| Formula | Symmetry | System | Method | Result | experiment |
|---|---|---|---|---|---|
| Cd2HgSeTe2 | Imm2 | Sb substituting for Te (next to 2 Cd and 2 Hg), 1 in 10 | GGA-PBE | cell length a 4.587 Å; lattice parameter b 4.606 Å; c lattice constant 19.40 Å; average nearest-neighbor distance at the 4-coordinate dopant site 2.768 Å; ΔV/V (per-atom volumes) -0.403 % | - |
| Ag1 Ba2 Cu2 Na1 O4 | P-1 | substitutional Pb on the Cu site (6-fold site), 1 in every 6 substituted | GGA-PBE | cell length a 5.523 Å; lattice parameter b 6.534 Å; c lattice constant 7.196 Å; average nearest-neighbor distance at the 2-coordinate dopant site 2.371 Å; ΔV/V (per-atom volumes) 5.434 % | - |
| cubic perovskite YAlO3 | Pm-3m | - | GGA-PBEsol | cell length a 3.679 Å; D_calc 5.465 g cm⁻³; average nearest-neighbour interatomic distance 1.992 Å; mean interatomic distance between yttrium and its 12 nearest neighbouring atoms 2.602 Å | YAlO3 (perovskite, Pnma): density 5.35 g/cm³ (from unit-cell volume) |
| α-Co2Si | - | - | GGA-PBEsol | cell length a 4.807 Å; lattice parameter b 3.670 Å; c lattice constant 6.972 Å; D_calc 7.880 g cm⁻³; average nearest-neighbour interatomic distance 2.280 Å; smallest interatomic separation 2.269 Å | a = 4.906, b = 3.729, c = 7.09 Å (powder, Guinier X-ray diffraction, on the paper's own axes), density 7.28 g/cm³ (273 K) |
| NaBiTeSe | P3m1 | Pb substituting for Na (5-fold site), 1 in 8 | GGA-PBE | cell length a 5.212 Å; c lattice constant 13.23 Å; average nearest-neighbor distance at the 5-coordinate dopant site 3.096 Å; ΔV/V (per-atom volumes) 0.077 % | - |
| AgNaBr2 | R-3m | - | GGA-PBEsol | cell length a 4.144 Å; c lattice constant 19.67 Å | - |
| Mo1 Si1 Ti1 | Ima2 | substitutional Al on the Si site, 1 in every 8 substituted | r²SCAN | cell length a 4.966 Å; lattice parameter b 6.042 Å; c lattice constant 5.966 Å; average nearest-neighbor distance at the 10-coordinate dopant site 2.584 Å; ΔV/V (per-atom volumes) 0.874 % | - |
| MgCdZn6O8 | Cm | N substituting for O (site 2 of 6), 1 in 16 | GGA-PBEsol | cell length a 10.53 Å; lattice parameter b 6.539 Å; c lattice constant 7.719 Å; average nearest-neighbor distance at the 4-coordinate dopant site 1.981 Å; ΔV/V (per-atom volumes) 0.019 % | - |
| Na5Cd2As3 | I4/mmm | - | r²SCAN | cell length a 4.678 Å; c lattice constant 21.35 Å | - |
| Ge2 Si2 Ti1 Zr1 | P2 | - | GGA-PBE | cell length a 5.066 Å; lattice parameter b 8.674 Å; c lattice constant 5.134 Å; lattice angle β of the conventional cell 119.4 degrees | - |
| CoNi2Si6 | P-3m1 | - | GGA-PBEsol | cell length a 3.783 Å; c lattice constant 9.240 Å; D_calc 5.000 g cm⁻³; average nearest-neighbour interatomic distance 2.292 Å; smallest interatomic separation 2.264 Å | - |
| Ag1 Cs1 F3 | I4/mcm | substitutional Rb on the Cs site, 1 in every 6 substituted | r²SCAN | cell length a 6.322 Å; c lattice constant 8.692 Å; average nearest-neighbor distance at the 12-coordinate dopant site 3.091 Å; ΔV/V (per-atom volumes) -1.105 % | - |
| Ge3Si | P-6m2 | Sb substituting for Si, 12.5% Sb | r²SCAN | cell length a 4.003 Å; c lattice constant 13.02 Å; average nearest-neighbor distance at the 4-coordinate dopant site 2.630 Å; ΔV/V (per-atom volumes) 2.642 % | - |
| Cd1 O4 Pb3 | P4mm | - | rev-vdW-DF2 | cell length a 4.158 Å; c lattice constant 8.900 Å; D_calc 8.613 g cm⁻³; average nearest-neighbour interatomic distance 2.307 Å; average spacing between adjacent layers 8.900 Å | - |
| N1 Ti1 | - | substitutional Nb on the Ti site, 1 in every 16 substituted | GGA-PBE | cell length a 4.261 Å; average nearest-neighbor distance at the 6-coordinate dopant site 2.171 Å; ΔV/V (per-atom volumes) 0.869 % | - |
| L11 NiCu | - | - | GGA-PBE | cell length a 2.510 Å; c lattice constant 12.40 Å; D_calc 8.998 g cm⁻³; average nearest-neighbour interatomic distance 2.510 Å; smallest interatomic separation 2.510 Å | - |
| C6 Nb1 Ta5 | Pmmm | - | GGA-PBEsol | cell length a 3.142 Å; lattice parameter b 4.447 Å; c lattice constant 9.427 Å; D_calc 13.49 g cm⁻³; average nearest-neighbour interatomic distance 2.217 Å; mean interatomic distance between tantalum and its 6 nearest neighbouring atoms 2.221 Å | - |
| In1 N8 Sc7 | C2/m | substitutional Hf on the Sc site (site 4 of 4), 1 in every 21 substituted | GGA-PBE | cell length a 10.63 Å; lattice parameter b 3.213 Å; c lattice constant 11.12 Å; average nearest-neighbor distance at the 6-coordinate dopant site 2.225 Å; ΔV/V (per-atom volumes) 0.076 % | - |
| Al1 N3 Sc2 | P4/mmm | substitutional Se on the N site (next to 2 Al and 4 Sc), 1 in every 24 substituted | r²SCAN | cell length a 3.183 Å; c lattice constant 13.12 Å; average nearest-neighbor distance at the 6-coordinate dopant site 2.458 Å; ΔV/V (per-atom volumes) 5.576 % | - |
| Li5Bi | R32 | - | GGA-PBE | cell length a 5.246 Å; c lattice constant 14.95 Å; D_calc 3.407 g cm⁻³; average nearest-neighbour interatomic distance 2.952 Å; smallest interatomic separation 2.937 Å | - |
| Al1 Ga1 Sb2 | P-4m2 | - | GGA-PBE | cell length a 4.404 Å; c lattice constant 6.215 Å | - |
| stishovite (SiO2) | P42/mnm | - | GGA-PBE | cell length a 4.249 Å; c lattice constant 2.704 Å | a = 4.18, c = 2.65 Å (stishovite, 298 K) |
| B1 Sc1 Se3 | I-4m2 | substitutional Ge on the B site, -1.5% biaxial strain in the (001) plane (indexed on the ordered cell), 1 in 5 | GGA-PBE | cell length a 3.570 Å; c lattice constant 16.26 Å; average nearest-neighbor distance at the 4-coordinate dopant site 2.485 Å; ΔV/V (per-atom volumes) 2.402 % | - |
| Rb2Sn2O3 | R-3m | - | GGA-PBEsol | cell length a 6.114 Å; c lattice constant 14.87 Å; D_calc 4.723 g cm⁻³; average nearest-neighbour interatomic distance 2.340 Å; mean interatomic distance between rubidium and its 6 nearest neighbouring atoms 3.050 Å | a = 6.086, c = 15.101 Å (diffraction) |
| Ir1 Mo1 O5 | Amm2 | - | GGA-PBEsol | cell length a 3.754 Å; lattice parameter b 3.905 Å; c lattice constant 12.34 Å | - |
| O8 Ti1 V3 | P2/m | - | GGA-PBEsol | cell length a 4.553 Å; lattice parameter b 2.843 Å; c lattice constant 9.127 Å; D_calc 4.620 g cm⁻³; average nearest-neighbour interatomic distance 1.903 Å; lattice angle β of the conventional cell 90.33 degrees | - |
| Cd3 In2 O8 Si1 | Cm | - | GGA-PBE | cell length a 18.16 Å; lattice parameter b 3.352 Å; c lattice constant 6.370 Å; D_calc 6.238 g cm⁻³; average nearest-neighbour interatomic distance 2.019 Å; lattice angle β of the conventional cell 96.87 degrees | - |
| MnP-type ZrTe | Pnma | - | GGA-PBE | cell length a 7.411 Å; lattice parameter b 3.784 Å; c lattice constant 7.004 Å; D_calc 7.399 g cm⁻³; average nearest-neighbour interatomic distance 2.880 Å; smallest interatomic separation 2.880 Å | a = 7.391, b = 3.772, c = 6.943 Å (293 K, diffraction, on the paper's own axes) |
| S1 Se1 Zn2 | P-4m2 | substitutional I on the S site, 1 in every 8 substituted | r²SCAN | cell length a 3.971 Å; c lattice constant 5.597 Å; average nearest-neighbor distance at the 4-coordinate dopant site 2.810 Å; ΔV/V (per-atom volumes) 4.596 % | - |
| TiSiO4 | P2 | Sb substituting for Ti (site 2 of 2), 1 in 6 | GGA-PBE | cell length a 5.915 Å; lattice parameter b 5.368 Å; c lattice constant 9.393 Å; average nearest-neighbor distance at the 4-coordinate dopant site 1.977 Å; ΔV/V (per-atom volumes) -0.678 % | - |
| Si4 Ti1 Zr1 | Amm2 | substitutional As on the Si site (site 4 of 4), 1 in every 20 substituted | GGA-PBEsol | cell length a 3.612 Å; lattice parameter b 3.604 Å; c lattice constant 14.05 Å; average nearest-neighbor distance at the 10-coordinate dopant site 2.764 Å; ΔV/V (per-atom volumes) 0.735 % | - |
| Ni2 Pd1 Sb4 | C2/m | - | GGA-PBEsol | cell length a 12.53 Å; lattice parameter b 4.072 Å; c lattice constant 5.502 Å; D_calc 8.731 g cm⁻³; average nearest-neighbour interatomic distance 2.625 Å; lattice angle β of the conventional cell 105.5 degrees | - |